Crystal & Space group & System & Theory & Remark & Calculated band gap [eV] & experiment \\
\hline
MnPd2Ga & - & (100) film, about 8 Å thick ({110} on the underlying tetragonal axes), with Cd for the outermost Ga & hybrid DFT (HSE06) & - & 0.00 & - \\
Mg3ZnO4 & Imm2 & (100) surface, 7.0 Å film & hybrid DFT (HSE06) & - & 3.84 & - \\
Br$_4$CdNa$_2$ & No. 65 & - & DFT-PBEsol & - & 3.13 & - \\
LiYbPb & P-6m2 & (11-20) surface, 4.8 Å film & hybrid DFT (HSE06) & - & 0.00 & - \\
(110)-oriented MgRu$_2$V surface & No. 123 & t$_{film}$ = 6.3 Å & HISS & - & 0.00 & - \\
(001)-oriented C$_2$Mo$_2$NbW surface & No. 4 & t$_{film}$ = 18.2 Å & r2SCAN+D3(BJ) & - & 0.00 & - \\
(010)-oriented N$_6$Y$_5$Zr surface & No. 12 & t$_{film}$ = 15.3 Å & r2SCAN+SOC & - & 0.00 & - \\
MgSe$_3$TeZn$_3$ & No. 160 & - & HISS+SOC & - & 1.67 & - \\
(101)-oriented Cr$_8$Mo surface & No. 139 & t$_{film}$ = 8.1 Å & v2-sregTM & - & 0.00 & - \\
tetragonal HfO$_2$ & - & - & DFT (r2SCAN) & - & 5.26 & HfO2 (phase not stated): band gap = 5.8 eV (approximate value) \\
CaO$_4$W & No. 141 & - & DFT (r2SCAN) & - & 4.92 & - \\
SSeSn & No. 15 & free-standing 2D crystal, 2-layer slab & HISS & - & 2.09 & SSeSn (alloy, P-3m1): band gap = 1.59 eV (nanostructure, diffuse reflectance) \\
Hf$_3$Se$_8$Ti & No. 10 & - & rVV10 & doubtful: the gap is so narrow that the bands may be crossed or inverted & 0.06 & - \\
(110)-oriented Ge$_4$MoW surface & No. 123 & t$_{film}$ = 4.7 Å & r2SCAN+SOC & - & 0.00 & - \\
(0001)-oriented Ba$_2$Sr$_7$ surface & No. 164 & t$_{film}$ = 12.3 Å & hybrid DFT (HSE06) & - & 0.00 & - \\
Co$_2$Rh$_3$Ru & No. 156 & - & HISS & - & 0.00 & - \\
(11$\bar{2}$0)-oriented GdNaSe$_2$ surface & No. 166 & t$_{film}$ = 4.1 Å & hybrid DFT (HSE06) & - & 3.41 & - \\
Sb2S3 & P21/m & sheet, 2 layers & EV93 & - & 1.30 & bulk Sb2S3 (Pnma): band gap = 1.7 eV (0 K) \\
(110)-oriented Cu$_2$In$_2$Sb surface & No. 12 & t$_{film}$ = 10.5 Å & DFT-PBEsol & - & 0.00 & - \\
(110)-oriented Pt$_4$Ru$_5$ surface & No. 139 & t$_{film}$ = 11.5 Å & OFR2 & - & 0.00 & - \\
(100)-oriented AgBHg$_2$Se$_4$ surface & No. 82 & t$_{film}$ = 8.6 Å & DFT (r2SCAN) & - & 0.83 & - \\
H$_2$KNiO$_5$P & No. 31 & - & HISS & - & 6.45 & - \\
BiMgN$_4$SbZn & No. 7 & - & B3LYP & - & 2.06 & - \\
BaI4 & P-1 & - & HSE12 & - & 2.51 & - \\